Simulation summary

compound	symmetry	system	observed	functional	remark	highest optical phonon frequency at Γ [1/cm]
YScGaN3	P3m1	-3% biaxial strain in the (0001) plane, other dimensions held	-	PBE	without LO-TO splitting	643
Ta3Mo2	Fmmm	-	-	SevenNet-l3i5 (machine-learned potential)	without LO-TO splitting	224
TiW	Pm-3m	+1% biaxial strain in the (001) plane	-	PBEsol	without LO-TO splitting	247
MgCuO2	#166	-	-	PET-OMat-S (machine-learned potential)	without LO-TO splitting	480
TiZrO4	#119	-	TiZrO4 (zirconium titanate, Zr/Ti disordered, Pbcn): highest zone-centre phonon 790 cm⁻¹ (powder, Raman spectroscopy)	PBE	without LO-TO splitting	636
NiPS3	C2/m	+1.5% biaxial strain in the (001) plane	unstrained NiPS3 (monoclinic layered, C2/m): highest zone-centre phonon 588 cm⁻¹ (Raman spectroscopy)	rVV10	without LO-TO splitting	521
Fe6PtGa	#123	-	-	PET-OMat-S (machine-learned potential)	without LO-TO splitting	274
CuPt-type InGaP2	-	biaxial ε∥ = -1.5%, (0001) plane	unstrained InGaP2 (alloy, F-43m): highest zone-centre phonon 372 cm⁻¹ (infrared transmission)	PBEsol	without LO-TO splitting	358
BaPbHf2O6	#8	-	-	MACE-MPA-0+D3(BJ) (machine-learned potential)	without LO-TO splitting	736
FeCoPtNi	#47	-	-	EAM (force field)	without LO-TO splitting	278
Mg6ZnSe7	#166	-	-	MACE-MPA-0 (machine-learned potential)	without LO-TO splitting	329
Na2AuInP2	#115	-	-	PBE	without LO-TO splitting	268